First-principles data

Compound & Space group & System & Functional & Volume [Å³ per atom] & lab value \\
\hline
potassium niobium oxide & Amm2, orthorhombic & (010) plane strained biaxially by -0.8% & GGA-PBEsol & 12.7 & unstrained KNbO3 (Amm2): volume 12.94 Å³/atom (diffraction) \\